Computed values

r2SCAN+D3(BJ) predicts that Te (space group #19) has a volume of 34.0 Å³ per atom. In the lab, Te (P3221) shows a volume of 33.77 Å³/atom (diffraction).
DFT-PBEsol gives PbHg2S3 (space group #156) (remark: doubtful: two programs disagree under PBEsol) a volume of 28.2 Å³ per atom.
MACE-MPA-0 (machine-learned potential) predicts that Ba2RuPbS6 (space group P4/mmm) (at 1 GPa) has a volume of 25.4 Å³ per atom.
MACE-MPA-0 (machine-learned potential) predicts that Ca2TaO4 (space group #139) has a volume of 13.8 Å³ per atom.
DFT-r2SCAN gives GaB2As3 (space group P63mc) (+0.5% biaxial strain in the (0001) plane) a volume of 16.7 Å³ per atom.
DFT-r2SCAN gives Y5Pt4 (space group #12) a volume of 24.1 Å³ per atom.
DFT-PBEsol gives CuPd4Se (space group #12) a volume of 14.5 Å³ per atom.
DFT-r2SCAN gives ScPt2Ni (space group #139) a volume of 15.0 Å³ per atom.
PET-OMat-S (machine-learned potential) gives CuZnGaSe3 (space group #8) (ordering with Cm symmetry, 57% of pairs unlike) a volume of 23.1 Å³ per atom.
PET-OMat-S+D3(BJ) (machine-learned potential) gives C23H11F5O2S2 (space group #2) (remark: doubtful: the cell isn't fully relaxed) a volume of 10.7 Å³ per atom. As measured, it has a volume of 11.21 Å³/atom (293 K, diffraction).
PET-OMAD-S (machine-learned potential) gives Ta2Nb2VN5 (space group #187) (-1.5% (0001) biaxial strain) a volume of 10.0 Å³ per atom.
DFT-r2SCAN gives ordered Ge0.5Si0.5O2 (space group #109) (-1.5% (001) biaxial strain) a volume of 8.4 Å³ per atom.
rVV10 gives TiPt3S8 (space group C2/m) a volume of 19.6 Å³ per atom.
DFT-PBEsol gives PdCo4 (space group #12) a volume of 11.3 Å³ per atom.
DFT-PBEsol predicts that MoW2Al6 (space group #21) has a volume of 15.1 Å³ per atom.
PET-MAD-S 1.6 (machine-learned potential) predicts that δ-VPO5 (+1% [001] uniaxial strain) has a volume of 13.0 Å³ per atom. Experiment gives unstrained VPO5 (Pnma) a volume of 11.87 Å³/atom (diffraction).
DFT-r2SCAN predicts that Ba2Pt3CuSn4 (space group #115) (+4.5% [001] uniaxial strain) has a volume of 24.4 Å³ per atom.
DFT-PBEsol gives Mn6Zn7 (space group #166) (remark: not the ground state; doubtful: the run may have ended in a false, metastable or unconverged electronic or spin state) a volume of 12.7 Å³ per atom.
PET-OMAD-S+D3(BJ) (machine-learned potential) gives YTa7O19 (space group P-6c2) (+0.5% biaxial strain in the (0001) plane) a volume of 12.2 Å³ per atom.
DFT-PBEsol predicts that KAlO2 (space group #61) (+0.8% (001) biaxial strain) has a volume of 14.4 Å³ per atom. As measured, unstrained KAlO2 (Pbca) has a volume of 14.35 Å³/atom (diffraction).
DFT (LDA) gives HfNbPtS6 (space group #156) a volume of 18.7 Å³ per atom.
DFT-PBEsol gives WNi3 (space group P21/m) a volume of 11.5 Å³ per atom.
DFT-r2SCAN predicts that Ga6P2BiSb3 (space group #156) has a volume of 26.4 Å³ per atom.
HSE06+D3 predicts that Sn3Zr2SSe9 (space group #156) (-1.5% [11-20] uniaxial strain) has a volume of 25.8 Å³ per atom.